First-principles data

scandium gallium nitride (ScGaN2) [R-3m, No. 166], uniaxially strained by -1% along [0001] / WC / volume per atom 10.4 Å³/atom
Cd2ZnTe3 [Imm2] / PET-OMAD-S (machine-learned potential) / volume per atom 32.0 Å³/atom
YTiWIr2 intermetallic [I-4m2, No. 119] / DFT-r2SCAN / calculated bandgap 0.00 eV
Mg3Pd4Al2 intermetallic [P-3m1, No. 164] / DFT-r2SCAN / density of states N(E) averaged over approximately EF ± 0.2 eV 0.350 states/eV per atom
InAl3BN5 [R3m, No. 160] / DFT-PBEsol / harmonic mean of the directional hole effective masses 0.693 m_e
calcium difluoride (CaF2) [Pnma, No. 62] / optB88-vdW / lowest zone-center optical phonon frequency (negative if imaginary) 82.60 1/cm
O3-sodium cobalt oxide / PET-MAD-S 1.6+D3(BJ) (machine-learned potential) / isotropic average of the lattice thermal conductivity tensor at 300 K 44.29 W m-1 K-1 / lattice thermal conductivity κ⊥ (normal to c) at 300 K 58.50 W m-1 K-1 / lattice thermal conductivity κL along c at 300 K 15.86 W m-1 K-1 / Tr(κL)/3 at 300 K with zero isotopic mass variance 44.32 W m-1 K-1; vs expt.: thermal conductivity 37 W/(m K) (in the basal plane, 300 K)
HfMnPtRh intermetallic [F-43m, No. 216] / PET-OMat-S (machine-learned potential) (remark: doubtful: the cell is unstable against strain in DFT) / C11 106.0 GPa / C12 187.4 GPa / C44 73.10 GPa
Pt5Se6Te4 [P3m1], at 2 GPa / r2SCAN+D3(BJ) / volume per atom 21.3 Å³/atom
Mg4MnSe2Te3 [Imm2, No. 44] / DFT-HSE06 (remark: not the ground state) / formation energy -1.11 eV per atom
molybdenum vanadium sulfide (MoV2S6) [R-3, No. 148] / DFT-HSE06 / calculated bandgap 0.00 eV
Ba2Ca2P2O [I4/mmm, No. 139], in the Ba2Sr2P2O lattice / DFT-PBEsol / average nearest-neighbor distance ⟨dNN⟩ 2.737 Å / average Ca-site bond length (2 nearest neighbors) 2.412 Å
YZrIn intermetallic [P63/mmc, No. 194] / DFT-PBEsol / volume per atom 24.3 Å³/atom
AgBS2 [I-42d, No. 122] / DFT-PBEsol / formation energy -0.30 eV per atom
Hf2TiRu3Fe3Pb3 [Imm2, No. 44] / optB86b-vdW / density of states N(E) averaged over approximately EF ± 0.4 eV 0.480 states/eV per atom
Rb2ZrF4Cl2 [C2/m], on the lattice of Rb2TiF4Cl2 / DFT-r2SCAN / εs 6.4
ZrPb2S3Se3 [P3m1] / rMS-RPBEl / calculated bandgap 0.00 eV
Hf2ZrGa3 [Cmmm] / r2SCAN+rVV10 (remark: doubtful: it includes the strain energy of another functional's geometry) / formation energy -0.51 eV per atom
Mg2AuN [R3m] / DFT-r2SCAN / volume per atom 14.3 Å³/atom
potassium cadmium tin sulfide (K2CdSnS4) [I-42m, No. 121], at p = 6 GPa / DFT-r2SCAN / lattice constant a 7.340 Å / c-axis lattice parameter 6.539 Å / mass density 4.125 g/cm^3 / average nearest-neighbor distance ⟨dNN⟩ 2.591 Å / smallest first-neighbour distance of tin 2.397 Å / longest center-to-vertex distance in the Sn coordination polyhedron 2.397 Å; vs expt.: K2CdSnS4 (monoclinic) at ambient pressure: density 3.209 g/cm³ (calculated from lattice parameters, X-ray)
AgCuIn2Te4 [I-4] / DFT-PBEsol (remark: without LO-TO splitting) / highest-frequency Γ mode without LO–TO splitting 172 1/cm
cesium yttrium telluride (CsYTe2) [P63/mmc, No. 194], in the CsLaTe2 lattice / DD-r2SCANH / calculated bandgap 2.79 eV
carbon dioxide (CO2) [P42/mnm, No. 136], at p = 4 GPa / PBEsol+D3 / volume per atom 11.1 Å³/atom; vs expt.: CO2 (Pa-3) at ambient pressure: volume 14.82 Å³/atom (150 K, diffraction)
potassium lanthanum ruthenium oxide (KLa2RuO6) [C2/m, No. 12] / TASK (remark: not the ground state; doubtful) / harmonic mean of the directional hole effective masses 3.463 m_e